DFT results

We ran PET-OMat-S (machine-learned potential) on AgNi5 in Cmmm and found that its volume is 12 Å^3/atom.
We ran HSE06 on tetragonal barium dioxide (uniaxially strained by -0.75% along [110]) and found that its volume is 16 Å^3/atom. Experimentally, unstrained BaO2 (I4/mmm) has a volume of 16.33 Å³/atom (diffraction).
We ran PET-OMat-S (machine-learned potential) on CuMnSrP2 in I-4m2 (remark: not the ground state) and found that its volume is 18 Å^3/atom.
When Cu2SrGe in R-3m is calculated with r2SCAN, the volume is 20 Å^3/atom.
We ran PBEsol on LaInO3 (lanthanum indium oxide) in P2_1/m and found that its volume is 16 Å^3/atom. Experimentally, LaInO3 (Pnma) has a volume of 13.97 Å³/atom (295 K, diffraction).
When TiCs2Se3 in Cmcm (ε_biax = +2% in the (010) plane) is calculated with SG4, the volume is 35 Å^3/atom.
When MgPd5Al4 in P4/mmm is calculated with r2SCAN+rVV10, the volume is 14 Å^3/atom.
When Rb5CsCl2Br4 in C2/m is calculated with HSE06, the volume is 42 Å^3/atom.
We ran EAM (force field) on Au3NiMg2 in R-3m and found that its volume is 18 Å^3/atom.
We ran PBEsol on BiK2CsF6 in R3 and found that its volume is 22 Å^3/atom.
When RbHPo in Amm2 is calculated with PBEsol, the volume is 33 Å^3/atom.
When MgCd5S4Se2 in P-3m1 is calculated with PBEsol, the volume is 20 Å^3/atom.
We ran r2SCAN+D3(BJ)-ATM on C2ClNO in P-1 and found that its volume is 17 Å^3/atom.
When AgCuZn2 in I4/mmm is calculated with r2SCAN, the volume is 14 Å^3/atom.
We ran r2SCAN on Y4NbV3Si4 in I-42m (remark: doubtful) and found that its volume is 20 Å^3/atom.
When ordered BeS0.5Se0.5 in P-4m2 (uniaxially strained by +1.6% along [110]) is calculated with r2SCAN, the volume is 16 Å^3/atom.
We ran r2SCAN on SnCuRhTi in F-43m and found that its volume is 15 Å^3/atom.
We ran LDA on WGe2 (tungsten digermanide) in P6_222 and found that its volume is 15 Å^3/atom.
When Zr5NbN6 in P-6m2 is calculated with SevenNet-l3i5 (machine-learned potential), the volume is 12 Å^3/atom.
When Zn4AuTi in P6/mmm is calculated with r2SCAN, the volume is 15 Å^3/atom.
When AlCo3W2 in Cmmm (ε_biax = -3.6% in the (001) plane) is calculated with HSE06, the volume is 12 Å^3/atom.
We ran PBEsol on Ta3AsP2 in Fdd2 and found that its volume is 16 Å^3/atom.
We ran r2SCAN+rVV10 on RbBiOTe in R3m and found that its volume is 27 Å^3/atom.
When BaPdAs2 in Cmcm is calculated with SevenNet-l3i5 (machine-learned potential), the volume is 24 Å^3/atom.
We ran PBEsol on In7N3Sb4 in R3 (at 4 GPa) and found that its volume is 23 Å^3/atom.
We ran PET-OMat-S+D3(BJ) (machine-learned potential) on B3N2As in I-4m2 and found that its volume is 8 Å^3/atom.
When Zr2CuAl2 in P4/mbm is calculated with PET-OMat-S (machine-learned potential), the volume is 18 Å^3/atom.
We ran r2SCAN+D3(BJ)-ATM on BeSe2 in Pa-3 and found that its volume is 17 Å^3/atom.
We ran optPBE-vdW on Sn2Ge4Si3C3 in Cm and found that its volume is 19 Å^3/atom.
When Y3LuNi4Sb4 in P-43m is calculated with r2SCAN, the volume is 21 Å^3/atom.
When SrBaSTe in R3m is calculated with optPBE-vdW, the volume is 35 Å^3/atom.
When Pb2SnSiO8 in Immm is calculated with TM, the volume is 12 Å^3/atom.